We ran vdW-DF2 on an Ag-on-Ga substitution in ZnGa2O4 [I41/amd, tetragonal] (1 out of 8) (remark: doubtful: it includes the strain energy of another functional's geometry) and found that its ΔE_sub is 5.20 eV.
When the (110) surface plane of In2GeTe [I-42d, tetragonal] (4.5 Å thick) is calculated with HISS (remark: doubtful: it includes the strain energy of another functional's geometry), the E_surf is 0.41 J m-2.
We ran r2SCAN meta-GGA on the (010) surface plane of Sr2AlGeP [P21/m, monoclinic] (16.9 Å thick) and found that its E_surf is 0.91 J m-2.
When the (001) surface plane of SrCa2Te3 [Immm, orthorhombic] (13.6 Å thick) is calculated with PET-OMat-S+D3(BJ) (machine-learned potential), the E_surf is 0.85 J m-2.
When the (100) surface plane of PbSnO3 [C2/m, monoclinic] (6.3 Å thick) is calculated with MVS, the calculated smallest direct gap is 3.573 eV. Experimentally, bulk PbSnO3 (Fd-3m) has a band gap of 2.8 eV (powder, UV-vis diffuse reflectance).
We ran MACE-MPA-0 (machine-learned potential) on ordered K0.5Rb0.5AgO2 [Amm2, orthorhombic] and found that its speed of sound (shear waves, polycrystal) is 1.904 km s⁻¹ and its elastic-constant Debye temperature TD is 228.7 K.
We ran r2SCAN meta-GGA on Mn substituting for V (site 1 of 2) in V3Cr5 [Cmmm] (1 in 12) and found that its ΔE_sub is 0.27 eV.
When BiSbO3 [P21, monoclinic] is calculated with DFT (PBEsol), the mean atomic volume is 15.8 Å³/atom.
When a Li-on-Cu substitution (next to 8 Al, 1 Cu and 5 Ir) in Ir2Ni3Cu3Al8 [P4mm, tetragonal] (1 out of 6) is calculated with DFT (PBEsol), the average DOS within approximately ±0.4 eV of the Fermi level is 0.337 states/eV per atom.
When a neutral Mg vacancy in Mg3Zn4O7 [R3] (28-atom cell) is calculated with DFT-LDA, the total spin magnetic moment of the cell is 2 Bohr magnetons and the maximum local spin moment is 0.258 Bohr magnetons.
When Pd substituting for Mo in A15 Mo3Pt [Pm-3n] (2.08% Pd) is calculated with r²SCAN+SOC (remark: doubtful), the average DOS within approximately ±0.4 eV of the Fermi level is 0.954 states/eV per atom.
We ran DFT (PBEsol) on the (100) surface plane of In2AlN2As [Imm2, orthorhombic] (3.7 Å thick) and found that its electron affinity (EA) is 3.54 eV.
When Sr substituting for Ba in BaRhCu2 [R3m] (1 in 8) is calculated with r²SCAN+D3(BJ)-ATM, the ΔE_sub is -0.02 eV.
We ran r2SCAN meta-GGA on the (110) surface plane of Ti2CrCo [P4/mmm, tetragonal] (6.3 Å thick) (remark: doubtful) and found that its mean nearest-neighbor separation is 2.525 Å, its extent of the slab's atomic coordinates along the surface normal is 4.338 Å and its shortest interatomic distance is 2.426 Å.
We ran MGGAC on CaMgZn2Se4 [Amm2, orthorhombic] (remark: doubtful) and found that its orientationally averaged effective hole mass (harmonic average) is 1.791 m₀.
When Cu2ZnSiS4 [Fmm2, orthorhombic] is calculated with MN12-SX, the calculated bandgap is 2.58 eV. Measurements on Cu2ZnSiS4 (orthorhombic, wurtzite-derived, Pmn21) find a band gap of 3.04 eV.
We ran DFT (PBEsol) on the (110) surface plane of Ba2SrMg [P4/mmm, tetragonal] (12.2 Å thick) (remark: doubtful) and found that its average DOS within approximately ±0.2 eV of the Fermi level is 1.361 states/eV per atom.
We ran r2SCAN meta-GGA on the (100) surface plane of Y2Cr2CSi2 [C2/m, monoclinic] (4.3 Å thick) and found that its average DOS within approximately ±0.2 eV of the Fermi level is 0.461 states/eV per atom and its spin polarisation near the Fermi level is 48.17 %.
When Bi substituting for Ge (next to 4 Mo and 2 Ni) in Ni2MoGe3 [Pmc21] (1 in 12) is calculated with r2SCAN meta-GGA, the average DOS within approximately ±0.4 eV of the Fermi level is 0.337 states/eV per atom.
When the (110) surface of YSc2Ir3 [P4/mmm] (9.2 Å film) is calculated with DFT-LDA (remark: doubtful), the average DOS within approximately ±0.2 eV of the Fermi level is 0.647 states/eV per atom.
We ran HSE06 hybrid DFT on a Cs-on-Fr substitution in FrTlCl3 [R-3, rhombohedral] (1 out of 6) (remark: doubtful) and found that its calculated largest energy gap near the Fermi level is 2.225 eV.
When the (110) surface plane of RuIr2NiAl4 [P4mm, tetragonal] (6.3 Å thick) is calculated with BLYP (remark: doubtful: it includes the strain energy of another functional's geometry), the E_surf is 1.45 J m-2.
When Mn4Co8PbSb3 [Pm-3m, cubic] is calculated with r2SCAN meta-GGA, the mean atomic volume is 13.5 Å³/atom.
When Zr3Rh2PdAl2In [Amm2] is calculated with SevenNet-l3i5 (machine-learned potential) (remark: doubtful: it relaxed to a cell whose proportions differ from the given one's by over 8%), the GH is 18.43 GPa, the aggregate Young's modulus Y (VRH) is 52.47 GPa, the highest Γ-point phonon frequency of the simulation cell is 296.4 cm^-1, the alloy formation enthalpy from the P-62m parent compounds Zr3Rh2PdAl3 and Zr3Rh2PdIn3 is -19.39 meV atom⁻¹, the Voigt-Reuss-Hill Poisson ratio ν_VRH is 0.424 and the isotropic aggregate VP is 4.328 km s⁻¹.